We ran PET-OMat-S (machine-learned potential) on HfTi3V8N4 (I4mm, no. 107) and found that its V/N is 12.1 Å³ per atom. In experiments on ZrSi (Cmcm), the volume is 17.49 Å³/atom (diffraction). When CrB-type zirconium monosilicide is calculated with r2SCAN-L, the V/N is 17.6 Å³ per atom. When Y6Fe4AgAu (I4/mmm, no. 139) is calculated with MACE-MPA-0 (machine-learned potential), the Hill shear modulus is 28.77 GPa, the Hill Young's modulus EH is 72.29 GPa, the elastic stiffness coefficient c11 is 83.65 GPa, the elastic stiffness coefficient c12 is 25.17 GPa, the elastic stiffness coefficient c13 is 34.66 GPa and the elastic stiffness coefficient c33 is 89.86 GPa. When Y6In2CN (P4/mmm, no. 123) is calculated with OFR2, the V/N is 22.5 Å³ per atom. When ordered Sr0.5Ca0.5O2 (C2, no. 5) is calculated with AM05, the enthalpy of formation is -2.15 eV per atom. We ran EAM (force field) on Fe5Pt6Pd (Cmmm, no. 65) and found that its V/N is 13.2 Å³ per atom. We ran BEEF-vdW on Mg2Al2MnS6 (C2/m, no. 12) and found that its highest spin moment of any atom is 4.339 μB. When Li2MoS4 (I-42m, no. 121) is calculated with DFT-r2SCAN (remark: doubtful: it includes the strain energy of another functional's geometry), the enthalpy of formation is -0.97 eV per atom.